crystal; symmetry; system; method; largest single-site spin moment (m_max) [Bohr magnetons]; measured
hexagonal Gd2O2S; P-3m1; +0.75% biaxial strain in the (11-20) plane; HSE03; 6.848; unstrained Gd2O2S (P-3m1): ordered moment 6.78 μB (powder, for Gd, 1.8 K, magnetisation plateau above 12 T)